{"compound": "NbTaP2", "space_group": "Pmm2, no. 25", "system": "+3.6% shear strain between [001] and [010]", "method": "DFT-PBEsol", "computed electronic band gap [eV]": 0.00}
{"compound": "HfTi3O8", "space_group": "Cmmm", "method": "GFN1-xTB (tight binding)", "computed electronic band gap [eV]": 1.48}
{"compound": "GeSi3O8", "space_group": "P-4m2, no. 115", "method": "PBE0@PBE", "computed electronic band gap [eV]": 7.52}
{"compound": "VOCl (vanadium(III) oxide chloride)", "space_group": "Pmmn, no. 59", "system": "-0.8% biaxial strain in the (001) plane", "method": "rev-vdW-DF2", "computed electronic band gap [eV]": 0.00, "measured": "unstrained VOCl (orthorhombic layered oxyhalide (FeOCl type), Pmmn): band gap = 2.0 eV (optical absorption)"}
{"compound": "MoS3", "system": "sheet", "method": "DFT-PBE", "remark": "doubtful: the cells may differ in a second way, such as a distortion that only some of them made, so their differences needn't come from the stated change", "computed electronic band gap [eV]": 1.16}
{"compound": "Pb4SSeTe2", "space_group": "R3m", "system": "+2% biaxial strain in the (0001) plane", "method": "DFT-HSE06", "remark": "doubtful: the step to a band edge, which was taken from another method's bands, may not hold here", "computed electronic band gap [eV]": 0.68}
{"compound": "B6P (boron subphosphide)", "space_group": "R-3m, no. 166", "method": "DFT-PBEsol", "computed electronic band gap [eV]": 2.39, "measured": "band gap = 3.3 eV (300 K, indirect)"}
{"compound": "Ga2Al2As3Bi", "space_group": "Pm, no. 6", "system": "+0.5% uniaxial strain along [100]", "method": "HSEsol", "remark": "doubtful: the step to a band edge, which was taken from another method's bands, may not hold here", "computed electronic band gap [eV]": 0.00}
{"compound": "BiTeI (bismuth telluride iodide)", "system": "sheet, +1.5% biaxial strain in its plane", "method": "DFT (LDA)", "computed electronic band gap [eV]": 1.52}
{"compound": "CoAgP4", "space_group": "P21/c", "method": "SCAN", "computed electronic band gap [eV]": 0.00}
{"compound": "ScGe2SbSe5", "space_group": "P3m1, no. 156", "method": "DFT-HSE06", "computed electronic band gap [eV]": 0.95}
{"compound": "ScNbO4 (scandium orthoniobate)", "space_group": "P-4m2, no. 115", "system": "at 2 GPa", "method": "DFT (LDA)", "computed electronic band gap [eV]": 1.75, "measured": "ScNbO4 (monoclinic wolframite-type, P2/c) at ambient pressure: band gap = 4.8 eV (powder, UV-vis diffuse reflectance)"}
{"compound": "CaB2I8", "space_group": "P-3m1", "method": "HSE06@PBE", "computed electronic band gap [eV]": 2.27}
{"compound": "Ta2LuYO8", "space_group": "C2, no. 5", "method": "HSE06@PBE", "computed electronic band gap [eV]": 5.94}
{"compound": "rock-salt barium sulphide", "method": "DFT-HSE06", "computed electronic band gap [eV]": 3.02, "measured": "band gap = 3.8 eV (rock salt, indirect)"}
{"compound": "Sr2ZrSnO6", "space_group": "I4/m", "system": "+1.5% biaxial strain in the (001) plane", "method": "DFT-r2SCAN", "computed electronic band gap [eV]": 4.66}
{"compound": "4H-ZnS", "space_group": "P63mc", "system": "-1.5% biaxial strain in the (0001) plane", "method": "DFT-r2SCAN", "computed electronic band gap [eV]": 2.78, "measured": "unstrained ZnS (4H, P63mc): band gap = 3.85 eV"}
{"compound": "PbZnS2", "space_group": "P-6m2, no. 187", "method": "r2SCAN+rVV10", "computed electronic band gap [eV]": 0.50}
{"compound": "GaBPSb", "space_group": "R3m", "method": "optB88-vdW", "computed electronic band gap [eV]": 0.00}
{"compound": "CsCl-type AgMg", "system": "+1.5% biaxial strain in the (111) plane, other dimensions held", "method": "vdW-DF-C09", "computed electronic band gap [eV]": 0.00, "measured": "unstrained AgMg (Pm-3m): band gap = 0 eV (metallic, no gap)"}
{"compound": "Ni4PdCoFe2", "space_group": "C2/m, no. 12", "method": "LDA (VWN)", "computed electronic band gap [eV]": 0.00}
{"compound": "Cu2Pt", "space_group": "Immm, no. 71", "method": "DFT-PBE", "computed electronic band gap [eV]": 0.00}
{"compound": "InAuSb2", "space_group": "P3m1", "system": "on the lattice of InGaSb2", "method": "HSE03", "computed electronic band gap [eV]": 0.00}
{"compound": "Hg2TeS", "space_group": "P-4m2, no. 115", "method": "DFT (LDA)", "computed electronic band gap [eV]": 0.00}